DFT results

Within r2SCAN with independent particles and r2SCAN's gap, where absorption reaches 1 per μm, cubic SnS [No. 198] (gap: own, wavelength: 589, thickness: 500) (remark: by direct transitions alone, 0.05 eV above the indirect gap) is found to have an E(α = 1 μm⁻¹) of 2.02 eV.

Within r2SCAN+rVV10, orthorhombic KSnVO₄ [No. 63] is found to have a theoretical density of 3.89 g cm⁻³, an energy relative to competing phases of 90 meV atom⁻¹ and a crystal binding energy relative to isolated atoms of 5.15 eV per atom.

Within r2SCAN+rVV10, hexagonal ordered Rb₀.₅K₀.₅Se [No. 189] is found to have a theoretical density of 3.25 g cm⁻³, an energy relative to competing phases of 7 meV atom⁻¹ and a crystal binding energy relative to isolated atoms of 2.90 eV per atom.

Within DFT (r2SCAN), tetragonal K₂UO₄ [No. 139] is found to have a high-frequency dielectric constant ε∞ (r2SCAN) of 3.56.

Within r2SCAN, with a core hole, rhombohedral LiTiN₃ [No. 166] (element: N) is found to have a mean N 1s core-level binding energy from core-hole calculations of 397.43 eV and a maximum N 1s BE difference between sites of 7.68 eV.

monoclinic CsHSO₄ [No. 11] was studied in r2SCAN+rVV10, where its magnetic moment equals 0.00 μB per atom.

tetragonal Rb₄PdS [No. 141] was studied in hybrid DFT (HSE06), where its calculated min. direct gap equals 1.44 eV.

Within r2SCAN, of the electrons alone, at long wavelengths, I-Cu₂WS₄ is found to have a birefringence of 0.448 and an optical index n of 2.512.

rhombohedral LiLa₂FeO₆ [No. 148] was studied in r2SCAN, averaged at 300 K, where its ⟨mh*⟩ equals 2.74 m_e.

Within rev-vdW-DF2, CaSi2H4I2 [P3m1] is found to have a mean atomic volume of 23.1 Å³ per atom.

MgZnGe [F-43m] was studied in phonons alone in r2SCAN, at 300 K, where its r2SCAN electron mean free path at 300 K equals 16.2 nm.

Measurements on BiPO4 (P21/m) find a volume of 13.44 Å³/atom (diffraction). BiPO4 [C2] was studied in DFT (r2SCAN), where its mean atomic volume equals 13.5 Å³ per atom.

Within r2SCAN, of the electrons alone, at long wavelengths, orthorhombic InO(OH) [No. 31] is found to have an optical index n of 1.962 and a birefringence of 0.017.

orthorhombic Rb₂ZnTe₂ [No. 59] was studied in hybrid DFT (HSE06), where its calculated min. direct gap equals 1.62 eV.

Within DFT (r2SCAN), hexagonal KAlTiO₄ [No. 173] is found to have a theoretical density of 2.61 g cm⁻³, an energy relative to competing phases of 13 meV atom⁻¹ and a crystal binding energy relative to isolated atoms of 5.98 eV per atom.

Within DD-r2SCANH with spin-orbit coupling, monoclinic Sr₂HfSnO₆ [No. 14] is found to have a calculated E_gap of 5.80 eV.

Within an independent-particle absorption spectrum (r2SCAN+D4, shifted to HSE06's gap), W2O3Cl6 [Cmm2] (remark: on HSE06's gap) is found to have a V-number of 6.6.

Within DFT (r2SCAN), triclinic Na₂(BF₄)(BH₄) [No. 1] is found to have a heat of formation of -1.77 eV per atom.

Within DFT (r2SCAN), orthorhombic HfGeH [No. 63] is found to have a theoretical density of 10.42 g cm⁻³, an energy relative to competing phases of 235 meV atom⁻¹, a crystal binding energy relative to isolated atoms of 4.52 eV per atom and a total density of states (TDOS) at EF of 0.36 per eV per atom.

tetragonal BaHgCl₂F [No. 139] was studied in hybrid DFT (HSE06), where its calculated E_gap equals 2.25 eV.

Within DFT (r2SCAN), DyPd2In [Fm-3m] is found to have a heat of formation of -0.89 eV per atom.

SrZnSi [P-6m2] was studied in phonons alone in r2SCAN, at 300 K, where its r2SCAN electron mean free path at 300 K equals 7.1 nm.

tetragonal NaI₃O₈ [No. 113] was studied in DFT (r2SCAN), where its theoretical density equals 4.30 g cm⁻³ and its crystal binding energy relative to isolated atoms equals 2.72 eV per atom.

tetragonal ordered Rb₀.₈K₀.₂F [No. 87] was studied in DFT (r2SCAN), where its heat of formation equals -2.88 eV per atom.